Computed values

ZrSn3Se8 (zirconium tin selenide) in P-3m1, +1.5% (0001) biaxial strain, out-of-plane dimension fixed by PBE0@PBE => calculated smallest direct gap 1.769 eV
MgHgSeTe in R3m by PBE (remark: doubtful: the gap is so narrow that the bands may be inverted) => hole mass (harmonic mean over directions) 0.096 m_e
Cr4MoN5 (chromium molybdenum nitride) in P-6m2 by PET-OMat-S (machine-learned potential) => lowest optical phonon at the zone centre (negative if imaginary) 90.74 cm⁻¹
platinum in Im-3m by rSCAN => volume 15.5 Å³ per atom [expt.: Pt (Fm-3m): volume 15.09 Å³/atom (diffraction)]
ordered Ga0.75Al0.25N in P3m1, +1.6% strain along [0001], no Poisson relaxation by PBEsol => mean distance to the nearest neighbour 1.935 Å, shortest distance from Ga to its first shell of neighbours 1.944 Å, longest distance from Ga to its first shell of neighbours 1.978 Å
Ti2RuAlO6 (titanium ruthenium aluminum oxide) in C2/m, external pressure of 12 GPa by PBEsol => net moment 0.17 μB per atom
tungsten disulfide, atomically thin sheet by LAK => ionization potential 5.87 eV
Cs2PbSnBr6 (cesium lead tin bromide) in P4/mmm by PET-OMat-S (machine-learned potential) => volume 42.3 Å³ per atom
IrCo in P63/mmc by LDA (remark: not the ground state) => density of states within about 0.2 eV of the Fermi level 1.470 states/eV per atom, mean Fermi velocity 3.070 10⁵ m/s, spin polarisation near the Fermi level 0.64 %, largest spin moment on one atom 1.345 μB
BiTaSe4 (bismuth tantalum selenide) in I4_1/a by LDA => hole mass (harmonic mean over directions) 0.472 m_e
bismuth selenide in Pnma, (100)-plane biaxial strain: -1% by GFN1-xTB (tight binding) => volume 24.9 Å³ per atom [expt.: unstrained Bi2Se3 (Pnma): volume 28.11 Å³/atom (diffraction)]
Au-Hg-Pb compound AuHgPb8 in C222, +3% (010) biaxial strain, out-of-plane dimension fixed by PBE => mean in-plane stress, positive in tension 1.826 GPa
alpha-alumina in R-3c, external pressure of 15 GPa by LDA => volume 7.9 Å³ per atom [expt.: Al2O3 (R-3c) at ambient pressure: volume 8.47 Å³/atom (300 K, diffraction)]
2H-silicon carbide, ε_[0001] = -1%, uniaxial by rSCAN => mean electron mass 0.35 electron masses [expt.: unstrained SiC (α, wurtzite, P63mc): electron mass 0.6 m_e]
GeSb2S4 in R-3m, +1% biaxial strain in the (0001) plane by rVV10 => volume 23.6 Å³ per atom
Pt2Cu in I4/mmm by PBE => density 17.39 g/cm³, mean distance to the nearest neighbour 2.670 Å, lattice constant a 2.762 Å, lattice constant c 11.36 Å, mean distance from the Pt site to its 12 nearest neighbours 2.752 Å
Ca-Cu compound CaCu5 in P6/mmm, (0001)-plane biaxial strain: +1% by r2SCAN => density of states within about 0.2 eV of the Fermi level 0.394 states/eV per atom, mean in-plane stress, positive in tension 1.181 GPa
ordered In0.5Ga0.5Sb in P3m1, (10-10)-plane biaxial strain: -3% by PET-MAD-S 1.6 (machine-learned potential) (remark: without LO-TO splitting) => top optical phonon 219 cm⁻¹
ordered AlAs0.75Sb0.25 in R3m, external pressure of 4 GPa by r2SCAN => mean electron mass 0.31 electron masses
cubic diamond (carbon), -1.5% strain along [110], no Poisson relaxation by SevenNet-0 (machine-learned potential) => energy relative to the unstrained cell 3.286 meV/atom, uniaxial stress, positive in tension -12.55 GPa
vanadium diselenide, atomically thin sheet, biaxially strained in plane by +1% by PBEsol (remark: not the ground state; doubtful) => net moment 0.12 μB per atom
alpha-zirconium in P6_3/mmc by PBE (remark: without LO-TO splitting) => top optical phonon 149 cm⁻¹
ZrPCl in P3m1, (0001)-plane biaxial strain: +0.8% by PBE+D3(BJ) => strain normal to the (0001) plane -0.357 %
In4AlGaSe3S3 in Cm by r²SCAN+D3(BJ) => hole mass (harmonic mean over directions) 0.460 m_e
vacancy-ordered double perovskite cesium tin(IV) iodide by rVV10 (remark: without LO-TO splitting) => top optical phonon 145 cm⁻¹
MoP in P-6m2, +2.4% uniaxial strain along [11-20] by PET-OMat-S (machine-learned potential) => energy relative to the unstrained cell 6.490 meV/atom, uniaxial stress, positive in tension 5.862 GPa
HfSnO4 (hafnium tin oxide) in F-43m by PBE => density 3.331 g/cm³, mean distance to the nearest neighbour 1.937 Å, lattice constant a 8.964 Å, mean distance from the Sn site to its 4 nearest neighbours 1.946 Å
Y2SiGeO7 in Cm by PBEsol => volume 13.5 Å³ per atom
Fe-Co compound FeCo7 in P4/mmm, applied [110]–[001] shear of +1.12% by PBE => density of states within about 0.2 eV of the Fermi level 1.078 states/eV per atom, spin polarisation near the Fermi level -70.33 %, largest spin moment on one atom 2.551 μB, energy relative to the unstrained cell 0.547 meV/atom, shear stress 1.419 GPa
γ-Ge3N4 in Fd-3m by PBEsol => static permittivity 15.6 [expt.: Ge3N4 (phase not stated): static permittivity 6.5 (film)]
SrScSn2Si2 in Amm2, -0.5% biaxial strain in the (001) plane by PBEsol (remark: doubtful) => energy relative to the unstrained cell 0.491 meV/atom
RuVO4 (ruthenium vanadium oxide) in Cmmm by PBEsol => density of states within about 0.2 eV of the Fermi level 0.628 states/eV per atom